Computed values

We ran PET-OMat-S (machine-learned potential) on Ni3Au2CuSn6 (space group P-3m1) and found that its formation energy is -0.20 eV per atom.
We ran rev-vdW-DF2 on ordered W$_{0.5}$Mo$_{0.5}$BiBr (space group P$\bar{6}$m2) and found that its formation energy is 0.25 eV per atom.
We ran PET-OMat-S (machine-learned potential) on TiCuNi$_2$ (space group R3m) and found that its formation energy is 0.02 eV per atom.
When Ge2Y2O5 (space group P-3m1) is calculated with rVV10, the formation energy is -2.33 eV per atom.
Measurements on YAg (Pm-3m) find a formation enthalpy of -53.6 kJ/mol. We ran r2SCAN on YAg (space group Cmcm) and found that its formation energy is -0.32 eV per atom.
We ran r2SCAN+rVV10 on TaMoS3Te (space group P3m1) and found that its formation energy is -0.94 eV per atom.
When MgSiN$_2$ (space group P$\bar{6}$m2) is calculated with PET-MAD-S 1.6 (machine-learned potential), the formation energy is 0.36 eV per atom.
We ran PBE+U on W$_2$MnAlO$_8$ (space group Pc) and found that its formation energy is -2.40 eV per atom.
We ran SevenNet-0 (machine-learned potential) on a two-dimensional crystal of GeSe$_2$ and found that its formation energy is -0.24 eV per atom.
When NaLiNb2O6 (space group R3) is calculated with SevenNet-0 (machine-learned potential), the formation energy is -2.47 eV per atom.
We ran r2SCAN+D3(BJ)-ATM on ordered NbAs$_{0.75}$P$_{0.25}$ (space group P1) (P1 order with 44% unlike pairs) (remark: doubtful: it includes the strain energy of another functional's geometry) and found that its formation energy is -0.90 eV per atom.
We ran PBEsol on Ta$_2$As$_3$ (space group Pnma) and found that its formation energy is -0.33 eV per atom.
We ran LDA on CoNi2AgAl4 (space group P4/mmm) and found that its formation energy is -0.50 eV per atom.
When NaSbO3 (space group R3c) is calculated with PBE, the formation energy is -1.55 eV per atom.
When RuFe$_2$Pt (space group P4/mmm) is calculated with optB88-vdW (remark: doubtful: it includes the strain energy of another functional's geometry), the formation energy is -0.01 eV per atom.
We ran optB88-vdW on HfGeSiN$_4$ (space group Cm) and found that its formation energy is -0.87 eV per atom.
We ran rev-vdW-DF2 on CdIn2SnO6 (space group P-3m1) and found that its formation energy is -1.48 eV per atom.
We ran PBE on TaP (space group P$\bar{6}$m2) and found that its formation energy is -0.96 eV per atom.
When Sn$_4$Ge$_9$C$_3$ (space group P3m1) is calculated with PET-OMAD-S (machine-learned potential), the formation energy is 0.46 eV per atom.
Experimentally, ZnSe (α, F-43m) has a formation enthalpy of -157.8 kJ/mol (298.15 K, second-law evaluation, uncertainty 13, torsion-effusion vapour pressure). We ran PBE on 4H-ZnSe (space group P6$_3$mc) and found that its formation energy is -0.71 eV per atom.
When InVS2Se2 (space group P-6m2) is calculated with PBE+D3(BJ), the formation energy is -0.40 eV per atom.
When WVC$_2$ (space group Pmm2) is calculated with SCAN (remark: doubtful: it includes the strain energy of another functional's geometry), the formation energy is -0.10 eV per atom.
We ran MACE-MPA-0 (machine-learned potential) on Tl$_2$AuInCl$_6$ (space group P$\bar{3}$m1) and found that its formation energy is -0.92 eV per atom.
When HfNF (space group F$\bar{4}$3m) is calculated with PBEsol, the formation energy is -2.48 eV per atom.
We ran PBE on Ca$_6$HfO$_8$ (space group Fm$\bar{3}$m) (remark: doubtful: it includes the strain energy of another functional's geometry) and found that its formation energy is -3.07 eV per atom.
When NbMoCo$_{10}$ (space group R$\bar{3}$) is calculated with PW91 (remark: doubtful: it includes the strain energy of another functional's geometry), the formation energy is 0.04 eV per atom.
When Nb$_2$W$_2$CN$_3$ (space group Cmmm) is calculated with PET-MAD-S 1.6 (machine-learned potential), the formation energy is -0.48 eV per atom.
When LaBiFe$_2$O$_6$ (space group R32) is calculated with PBE (remark: doubtful: it includes the strain energy of another functional's geometry), the formation energy is -1.90 eV per atom.
We ran PBEsol on Ba$_2$CuWO$_6$ (space group I4/mmm) and found that its formation energy is -2.29 eV per atom.
When In$_6$GaAs$_7$ (space group R3m) is calculated with SevenNet-0 (machine-learned potential), the formation energy is -0.24 eV per atom.
We ran vdW-DF-C09 on Ni$_3$PSn$_2$Cl (space group R3m) (remark: doubtful: it includes the strain energy of another functional's geometry) and found that its formation energy is -0.32 eV per atom.
We ran MACE-MPA-0 (machine-learned potential) on the mercury iron aluminum selenide HgFeAl4Se8 (space group F-43m, #216) and found that its formation energy is -0.63 eV per atom.